Calculated properties

formula	symmetry	system	experiment	theory	remark	result
orthorhombic SiSn	Pmma	-	-	GGA-PBEsol	doubtful	wavenumber of the lowest-lying optical phonon at the Brillouin zone centre (negative if imaginary) 45.02 cm^-1
hexagonal Ti3GeS4O	P-6m2	on the lattice of V3GeS4O	-	GGA-PBE	-	average nearest-neighbour interatomic distance 2.252 Å; mean distance between the titanium site and the 5 closest atoms 2.467 Å
cubic Ga4SbAs3	P-43m	-	-	GGA-PBE	-	volume 25.5 Å^3/atom
rhombohedral AlIn	R-3m	-	-	LDA	doubtful: it relaxed to a cell whose proportions differ from the given one's by over 8%	volume 20.8 Å^3/atom
In5AlAs4P2	Pmm2	-	-	LAK	doubtful: it includes the strain energy of another functional's geometry	enthalpy of formation -0.46 eV/atom
hexagonal In2SbBr	P-6m2	at 1.5 GPa	-	PBE+D3(BJ)	-	D(E) averaged from about 0.2 eV below to about 0.2 eV above EF 0.329 states/eV per atom
TiO2	P6222	-	TiO2 (P42/mnm): volume = 10.41 Å³/atom (diffraction)	GGA-PBE	-	volume 20.2 Å^3/atom
tetragonal tungsten digermanide	I4/mmm	-	-	PBE+SOC	-	D(E) averaged from about 0.2 eV below to about 0.2 eV above EF 0.276 states/eV per atom; average electron speed at the Fermi level 4.475 10⁵ m/s
zinc-blende ZnS	-	-3.6% biaxial strain in the (001) plane	unstrained ZnS (F-43m): volume = 19.09 Å³/atom (diffraction)	Stillinger-Weber (force field)	-	volume 19.3 Å^3/atom
tetragonal SiGe	I-4m2	-	-	GGA-PBE	-	enthalpy of formation 0.02 eV/atom
rhombohedral AlCo8W3	R3m	on the lattice of Nb3Co8Al	-	GGA-PBE	-	net spin moment 0.47 μ_B/atom
Zn2HfSiO6	R3	-	-	SevenNet-0 (machine-learned potential)	-	wavenumber of the lowest-lying optical phonon at the Brillouin zone centre (negative if imaginary) 83.49 cm^-1
hexagonal MoTaP2Cl2	P-6m2	at 4 GPa	-	LDA (VWN)	-	D(E) averaged from about 0.2 eV below to about 0.2 eV above EF 0.618 states/eV per atom
monoclinic Mo7WN8	P2/m	+0.5% biaxial strain in the (100) plane	-	SevenNet-0 (machine-learned potential)	-	energy difference ΔE with respect to the unstrained lattice 0.917 meV atom⁻¹; average in-plane stress (tensile positive) 2.872 GPa
NaCl-type calcium monotelluride	-	-2% uniaxial strain along [001]	unstrained CaTe (B1, Fm-3m): density = 4.33 g/cm³	GGA-PBEsol	-	mass density 4.522 g/cc; average nearest-neighbour interatomic distance 3.087 Å; minimum first-shell distance around Ca 3.087 Å; longest Ca bond length in the first coordination shell 3.158 Å; average lateral strain 0.263 %
C11b niobium disilicide	-	+1% biaxial strain in the (001) plane	unstrained NbSi2 (P6222): volume = 14.60 Å³/atom (diffraction)	GGA-PBE	-	volume 15.1 Å^3/atom